DFT results

Ni4TiSiO8 (F-43m), -0.8% uniaxial strain along [001]
functional: PBEsol
highest spin moment of any atom: 1.512 μ_B
strain energy per atom: 0.364 meV/atom
σ_uniaxial (tensile > 0): -1.602 GPa

TiRuO4 (titanium ruthenium oxide) (Pmn21), -2.25% uniaxial strain along [001]
functional: PBEsol
highest spin moment of any atom: 0.034 μ_B
strain energy per atom: 1.847 meV/atom
σ_uniaxial (tensile > 0): -2.370 GPa

Lu-V-Cu-Al compound Lu6V6Cu16Al (I4/mmm)
functional: PBE
highest spin moment of any atom: 1.750 μ_B

KCoGeO4 (Pna21)
functional: PBE+U
highest spin moment of any atom: 3.030 μ_B

LaCo7O12 (lanthanum cobalt oxide) (Im-3)
functional: PBE+U
highest spin moment of any atom: 1.960 μ_B

NaMnF3 (sodium manganese fluoride) (Pm-3m)
functional: HSEsol
highest spin moment of any atom: 4.588 μ_B

Ni-Ag-Cu compound NiAgCu2 (P-3m1)
functional: LDA
remark: doubtful
highest spin moment of any atom: 0.113 μ_B

V2SnO6 (vanadium tin oxide) (R3m)
functional: r2SCAN
highest spin moment of any atom: 0.000 μ_B

alpha-CoSO4, at 3 GPa
functional: HSE06
highest spin moment of any atom: 2.620 μ_B
measured: CoSO4 (α, Cmcm) at ambient pressure: ordered moment = 3.3 μB (for Co, 4.2 K)

Li-Pr-Tl compound LiPrTl2 (R-3m)
functional: WC
highest spin moment of any atom: 2.247 μ_B

RbFeGaF6 (rubidium iron gallium fluoride) (Imma)
functional: PBE+U
highest spin moment of any atom: 3.780 μ_B

Ba4FeVO8 (barium iron vanadium oxide) (Cmmm)
functional: PBE+U
highest spin moment of any atom: 4.260 μ_B

LaGdO2S (P3m1)
functional: PW91
highest spin moment of any atom: 7.003 μ_B

Rb3GdB2O6 (Pnnm)
functional: PBE+U
highest spin moment of any atom: 6.840 μ_B

Rb2VW3O12 (rubidium vanadium tungsten oxide) (Cm)
functional: r2SCAN
highest spin moment of any atom: 0.930 μ_B

Na4Li2NiO4 (sodium lithium nickel oxide) (P21/m)
functional: PBE+U
highest spin moment of any atom: 1.780 μ_B

tapiolite FeTa2O6, spins ferromagnetic
functional: PBEsol+U
highest spin moment of any atom: 3.475 μ_B
measured: FeTa2O6 (P42/mnm): ordered moment = 4.08 μB (for Fe)

Mn2BiCl (manganese bismuth chloride) (P3m1), at 1.5 GPa
functional: PBEsol+U
highest spin moment of any atom: 4.362 μ_B

KCrAs2S7 (C2), +0.8% biaxial strain in the (001) plane
functional: PBE
highest spin moment of any atom: 2.829 μ_B

Sr-Ni-Al compound SrNi2Al9 (P6/mmm)
functional: PBE
highest spin moment of any atom: 0.000 μ_B

TlV3O8 (thallium vanadium oxide) (P21/m)
functional: r2SCAN
highest spin moment of any atom: 0.000 μ_B

NiCl2, sheet
functional: LDA
highest spin moment of any atom: 1.355 μ_B

VS2 (vanadium sulfide), nanosheet, on the lattice of NbS2
functional: BLYP
highest spin moment of any atom: 0.869 μ_B

Sr3Fe2O5 (strontium iron oxide) (Immm), +1% biaxial strain in the (001) plane, other dimensions held
functional: HSEsol
highest spin moment of any atom: 3.355 μ_B
measured: Sr3Fe2O5 (Immm): ordered moment = 2.76 μB (for Fe, at 1.4 K, by neutron diffraction, on a powder)